Simulation summary

crystal, space group, theory, result, experimental value
beta-SeCl₄, -, PBE+D3, unit-cell edge length a 16.482 Å; b 10.058 Å; c 14.796 Å; lattice angle β 116.72 °, -
Pd2Ga, Pnma, optB88-vdW, unit-cell edge length a 5.627 Å; b 4.081 Å; c 7.873 Å, "a = 5.483, b = 4.056, c = 7.786 Å (295 K, diffraction, on the paper's own axes)"
L12 TaRh₃, #221, HSE06+D3, unit-cell edge length a 3.803 Å, a = 3.86 Å (L1_2)
monoclinic KOH, #14, r2SCAN+rVV10, unit-cell edge length a 5.533 Å; b 3.946 Å; c 7.776 Å; lattice angle β 110.77 °, "a = 5.947 Å (77 K, neutron powder diffraction, on the paper's own axes)"
cubic Na₂MoO₄, #227, MS2, unit-cell edge length a 9.063 Å, a = 9.12 Å (spinel)
Nowotny–Juza LiZnP, -, HSE06 hybrid DFT, unit-cell edge length a 5.730 Å, a = 5.756 Å (powder)
anti-CdCl2-type Y₂C, -, r2SCAN+D3, unit-cell edge length a 3.604 Å; c 18.267 Å, "a = 3.617, c = 17.96 Å (anti-CdCl2 type)"
pyrite-type SiP₂, -, rev-vdW-DF2, unit-cell edge length a 5.738 Å, a = 5.681 Å (diffraction)
rock-salt RbF, Fm-3m, r2SCAN meta-GGA, unit-cell edge length a 5.636 Å, "a = 5.63 Å (NaCl structure, x-ray diffraction)"
sphene (CaTiSiO₅), #15, B3LYP, unit-cell edge length a 6.665 Å; b 8.736 Å; c 7.104 Å; lattice angle β 114.26 °, -
Ru3Sn7, Im-3m, RPBE, unit-cell edge length a 9.540 Å, a = 9.351 Å (Ir3Sn7 type (D8f))
orthorhombic Ba₅In₄Te₄S₇, #44, vdW-DF3-opt2, unit-cell edge length a 4.384 Å; b 38.954 Å; c 7.334 Å, "a = 4.376, b = 39.11, c = 7.345 Å (293 K, diffraction, on the paper's own axes)"